DFT results

crystal	symmetry	method	result	experiment
GdSn3N5	Cmcm	PBE	maximum atomic magnetic moment μ_max 6.79 μ_B; saturation magnetization 0.00 T; energy of the lowest non-ferromagnetic order relative to the ferromagnetic state -3 meV per magnetic atom	-
romarchite (SnO)	-	rev-vdW-DF2	atomic volume 18.0 Å3/atom	volume = 17.46 Å³/atom (diffraction)
LiLuO2	C2/m	r2SCAN	total magnetic moment per atom 0.00 Bohr magnetons per atom	-
RuBi4I2	I4/m	r2SCAN+rVV10	chain–chain binding energy E_bind 352 meV/Å	-